{"compound": "trigonal ordered SrMg₀.₇₅Zn₁.₂₅P₂ (0001) surface", "space_group": "P3m1", "method": "r2SCAN", "surface energy σ [J/m^2]": 0.68}
{"compound": "hexagonal SnIn₆Fe₆CdO₂₁", "space_group": "P6₃/m", "method": "r2SCAN+U", "volume [Å³ per atom]": 12.0}
{"compound": "orthorhombic Ga₂InHf", "space_group": "Cmcm", "method": "r2SCAN", "volume [Å³ per atom]": 19.5}
{"compound": "orthorhombic NiCoGe (013) surface", "space_group": "Pnma", "method": "r2SCAN", "E_vac − EF [eV]": 4.83}
{"compound": "orthorhombic NbCrYO₆", "space_group": "Pna2₁", "method": "r2SCAN+U", "magnetic moment per atom [μB per atom]": 0.22}
{"compound": "ZrRh4Ir", "space_group": "Cmmm", "method": "r2SCAN", "volume [Å³ per atom]": 14.8}
{"compound": "Ba2PdO3", "space_group": "Immm", "method": "r2SCAN", "volume [Å³ per atom]": 17.5, "experimental value": "volume 17.39 Å³/atom (diffraction)"}
{"compound": "A15 niobium-germanium", "method": "r2SCAN", "remark": "the magnetic order is undecided", "largest local moment [μB]": 0.09, "magnetization [T]": 0.09, "abs((N_↑ − N_↓)/(N_↑ + N_↓)) at EF [%]": 9, "FM stabilisation energy against the most favourable competing order [meV per magnetic atom]": 1}